Calculated properties

When Cd3MnAs2I2 [P3m1] (-1% uniaxial strain along [1-100]) is calculated with PBEsol, the mean strain normal to the load axis is 0.364 %.
When Hg₃Se₂Te [P3̄m1] is calculated with WC (remark: doubtful), the D(E) averaged from about 0.2 eV below to about 0.2 eV above EF is 0.426 states/eV per atom.
When zinc-blende ZnSe [F4̄3m] (+1% biaxial strain in the (001) plane) is calculated with PBE (remark: doubtful), the lattice strain Δd/d0 of the (001) planes is -1.143 %.
We ran PBE+D3(BJ) on ordered W₀.₇₅Mo₀.₂₅S₂ [Imm2] and found that its maximum distance from W to its first-shell neighbors is 2.407 Å.
Measurements on SiC (phase not stated) find a bulk modulus of 214 GPa (ceramic, armour-grade tile, density 3.155 g/cm3, ultrasonic). We ran Tersoff (force field) on 21R-SiC [R3m] and found that its bulk elastic modulus is 224 GPa.
When chalcopyrite zinc silicon diarsenide [I4̄2d] is calculated with PBEsol+U, the electron effective mass m* is 0.34 m0.
When RbCeOSe [Pmm2] is calculated with PBEsol, the average volume per atom is 30.5 A^3/atom.
When PdAl [R3̄m] (on the lattice of AuAl) is calculated with r²SCAN, the C13 is 61.50 GPa, the C33 is 205.3 GPa, the C44 is 36.99 GPa, the Poisson's ratio νH in the Hill approximation is 0.331, the polycrystalline longitudinal elastic wave velocity vl is 4.077 km s⁻¹ and the transverse sound velocity vt of the polycrystalline aggregate is 2.048 km s⁻¹.
When TiNbO₄ [Cmmm] is calculated with r²SCAN, the theoretical density is 5.090 g cm⁻³, the average nearest-neighbour interatomic distance is 1.987 Å, the lattice parameter a is 6.636 Å, the cell length b is 6.771 Å, the lattice constant c is 2.973 Å and the minimum pair distance r_min around Nb sites is 2.012 Å.
When MnNiAl₂ [P4/mmm] is calculated with PBEsol, the D(E) averaged from about 0.2 eV below to about 0.2 eV above EF is 0.478 states/eV per atom, the average vF is 4.198 10⁵ m/s, the electron spin polarization in an energy window around EF is -18.52 % and the max. atomic spin moment ms is 2.203 μ_B.
When ordered InSb₀.₂As₀.₈ [R3m] is calculated with MACE-MPA-0 (machine-learned potential), the C44 is 16.15 GPa, the Poisson's ratio νH in the Hill approximation is 0.328, the empirical-model Hv is 2.826 GPa, the polycrystalline longitudinal elastic wave velocity vl is 3.703 km s⁻¹, the transverse sound velocity vt of the polycrystalline aggregate is 1.873 km s⁻¹ and the θD from the mean sound velocity is 199.0 K.
We ran PBEsol on SnAl₂HfO₆ [P4/mmm] and found that its electron effective mass m* is 0.47 m0.
When ordered Zn₀.₅Hg₀.₅S₀.₅Se₀.₅ [P3m1] (at 1.5 GPa) is calculated with r²SCAN, the average volume per atom is 23.8 A^3/atom.
We ran PBE on Sr2ScSbO6 [I4/m] and found that its computed direct gap Eg,dir is 3.446 eV.
When SnSe2 (P-3m1) is measured, the volume is 25.73 Å³/atom (diffraction). When stannic selenide [Ibam] is calculated with PBE+D3(BJ), the average volume per atom is 31.5 A^3/atom.
We ran PBE on WMo2Ni2 [C2/m] and found that its D(E) averaged from about 0.2 eV below to about 0.2 eV above EF is 0.683 states/eV per atom.
We ran PBE+D3(BJ) on In4Au3P7 [R3m] (remark: doubtful: it includes the strain energy of another functional's geometry) and found that its ΔHf is 0.04 eV/atom.
When CsBaBr3 [Pnma] is calculated with LDA, the electron effective mass m* is 0.33 m0.
We ran PBEsol on PbCdSTe [P4/mmm] (at 0.5 GPa) and found that its D(E) averaged from about 0.2 eV below to about 0.2 eV above EF is 0.146 states/eV per atom.
We ran optB88-vdW on ordered Ge₁.₅Si₁.₅N₄ [R3] (remark: doubtful) and found that its harmonic mean of the directional hole effective masses is 1.458 m0.
We ran AM05 on Zr₃Co₃GeSi₂ [P6̄] and found that its average volume per atom is 14.5 A^3/atom.
When CaGeMoO₆ [P312] is calculated with rVV10, the computed direct gap Eg,dir is 1.907 eV.
We ran PET-OMat-S (machine-learned potential) on TiMo₂Ni₉ [R3m] and found that its GH is 80.12 GPa, its Young's modulus (Voigt–Reuss–Hill average) is 213.1 GPa, its C11 is 335.7 GPa, its C12 is 164.0 GPa, its C13 is 135.7 GPa and its C33 is 335.7 GPa.
When K₄PbCTe [R3m] (on the lattice of K4PbCSe) is calculated with HSE06@PBE, the computed direct gap Eg,dir is 1.494 eV.